{"formula": "orthorhombic HfTa5Mo6", "sg": "#71", "xc": "r2SCAN", "average volume per atom [Å3/atom]": 16.9}
{"formula": "LiDy6S8", "sg": "C2/m", "xc": "r2SCAN", "D_calc [g/cm³]": 6.23, "E_hull (compound itself excluded from the hull) [meV/atom]": 6, "N(E_F) [per eV per atom]": 0.27}
{"formula": "orthorhombic HoFeO3", "xc": "r2SCAN", "remark": "4f moments left out", "maximum magnetic moment on an individual atom [Bohr magnetons]": 3.80, "J_s [T]": 0.00, "energy of the lowest non-ferromagnetic order relative to the ferromagnetic state [meV per magnetic atom]": -280, "measured": "ordered moment 7.25 μB (for Ho, 1.25 K), saturation magnetisation 0.009098 T (weak ferromagnetism of canted antiferromagnet)"}
{"formula": "triclinic CuVSb2S6", "sg": "#1", "xc": "r²SCAN+rVV10", "magnetization M [μ_B/atom]": 0.00}
{"formula": "rhombohedral TaCo2Pd", "sg": "#166", "case": "double counting: fixed, kelvin: 600", "xc": "PBEsol+DMFT at 600 K with a fixed double counting, paramagnetic", "charge gap of the paramagnetic DMFT solution [eV]": 0.0, "DMFT mass enhancement 1/Z": 1.61, "electronic specific heat coefficient γ per formula unit from dynamical mean-field theory [mJ/(mol K²)]": 16.5, "largest screened local moment along one axis from paramagnetic DMFT [Bohr magnetons]": 0.30, "largest instantaneous local magnetic moment along one axis from DMFT [Bohr magnetons]": 1.47}
{"formula": "tetragonal Sr4Hf3O10", "sg": "#139", "case": "(110) facet", "xc": "r2SCAN", "specific surface energy [J m⁻²]": 1.22}
{"formula": "orthorhombic Y2Co2Al", "sg": "#71", "case": "ISPIN = 1", "xc": "r2SCAN", "bulk elastic modulus [GPa]": 98}
{"formula": "BiAsO4", "sg": "I41/a", "xc": "r2SCAN", "average volume per atom [Å3/atom]": 12.7, "measured": "volume 12.58 Å³/atom (diffraction)"}
{"formula": "tetragonal LiCuPO4", "sg": "#82", "xc": "r²SCAN+U", "maximum magnetic moment on an individual atom [Bohr magnetons]": 0.74, "J_s [T]": 0.15, "energy of the lowest non-ferromagnetic order relative to the ferromagnetic state [meV per magnetic atom]": 1}
{"formula": "tetragonal ZrNi15Sn4", "sg": "#123", "case": "(001) facet, ISPIN = 1", "xc": "r2SCAN", "specific surface energy [J m⁻²]": 1.97}
{"formula": "rhombohedral Y2CoRu3", "sg": "#166", "case": "(01-15) facet", "xc": "r2SCAN", "work function φ [eV]": 3.62}
{"formula": "rhombohedral Ca2NBr", "sg": "#166", "xc": "derived from diffusion Monte Carlo on cohesion (with LDA's fixed nodes) and from the RPA on formation and cohesion (on r²SCAN's orbitals)", "RPA underestimation of the cohesive energy [eV/atom]": 0.24}
{"formula": "Mg2Co5B4", "sg": "Fmmm", "xc": "r2SCAN", "shear modulus [GPa]": 102, "E-modulus [GPa]": 258}
{"formula": "BaTh(PO4)2", "sg": "C2/c", "xc": "r²SCAN0", "ΔE_f [eV/atom]": -3.30}
{"formula": "B2 ZrCo", "sg": "#221", "xc": "r2SCAN", "maximum magnetic moment on an individual atom [Bohr magnetons]": 1.50, "J_s [T]": 0.35, "magnitude of the spin polarisation P at the Fermi energy [%]": 56, "energy of the lowest non-ferromagnetic order relative to the ferromagnetic state [meV per magnetic atom]": 17}
{"formula": "tetragonal AgCu2SbTe4", "sg": "#121", "case": "(101) facet", "xc": "r²SCAN+rVV10", "specific surface energy [J m⁻²]": 0.45}
{"formula": "tetragonal Ta4Fe4Si7", "sg": "#139", "xc": "r2SCAN", "maximum magnetic moment on an individual atom [Bohr magnetons]": 1.58, "J_s [T]": 0.00, "magnitude of the spin polarisation P at the Fermi energy [%]": 0.00, "energy of the lowest non-ferromagnetic order relative to the ferromagnetic state [meV per magnetic atom]": -25}
{"formula": "CrGa4", "sg": "Im-3m", "xc": "r2SCAN", "magnetization M [μ_B/atom]": 0.00}
{"formula": "monoclinic Ag3FeV2O8", "sg": "#15", "xc": "PBEsol+DMFT at 600 K, paramagnetic", "largest instantaneous local magnetic moment along one axis from DMFT [Bohr magnetons]": 4.70, "largest screened local moment along one axis from paramagnetic DMFT [Bohr magnetons]": 4.67, "DMFT band gap in the paramagnetic phase [eV]": 1.85}
{"formula": "rhombohedral CaAl2O(BO3)2", "sg": "#167", "xc": "r²SCANh", "ΔE_f [eV/atom]": -3.10}
{"formula": "monoclinic C2Cl4F2", "sg": "#12", "xc": "rev-vdW-DF2", "average volume per atom [Å3/atom]": 19.5}
{"formula": "hexagonal Co2Al5", "sg": "#194", "xc": "r2SCAN", "D_calc [g/cm³]": 4.45, "E_hull (compound itself excluded from the hull) [meV/atom]": -17, "E_coh per atom [eV/atom]": 4.32, "N(E_F) [per eV per atom]": 0.12, "measured": "density 4.329 g/cm³ (X-ray)"}
{"formula": "orthorhombic FeNiSi", "sg": "#62", "case": "(100) facet", "xc": "r2SCAN", "specific surface energy [J m⁻²]": 2.25}
{"formula": "LN-type ZnSnO3", "xc": "AFQMC on cohesion (with the RPA's size correction)", "E_coh (AFQMC) [eV/atom]": 4.42, "relative correlation contribution to the cohesive energy [%]": 44}
{"formula": "C14 TiMn2", "xc": "r2SCAN", "bulk elastic modulus [GPa]": 87}
{"formula": "orthorhombic K2SiN2", "sg": "#72", "case": "(110) facet", "xc": "r2SCAN", "specific surface energy [J m⁻²]": 0.31}
{"formula": "CaSnF6", "sg": "Fm-3m", "xc": "r²SCAN+rVV10", "bulk elastic modulus [GPa]": 64}
{"formula": "tetragonal Zn2SnSiAs4", "sg": "#82", "xc": "the RPA on the bulk modulus (on r²SCAN's orbitals)", "bulk modulus in the random-phase approximation [GPa]": 73.1}
{"formula": "alpha-AgSbS2", "sg": "C2/c", "xc": "r²SCAN+rVV10", "bulk elastic modulus [GPa]": 32}
{"formula": "Mn2Ge", "sg": "P63/mmc", "case": "(10-10) surface", "xc": "r2SCAN", "specific surface energy [J m⁻²]": 1.32}
{"formula": "Na5GaF8", "sg": "Cmmm", "xc": "r2SCAN", "bulk elastic modulus [GPa]": 36}
{"formula": "tetragonal SmPt2Si2", "sg": "#129", "xc": "r2SCAN", "ΔE_f [eV/atom]": -1.19}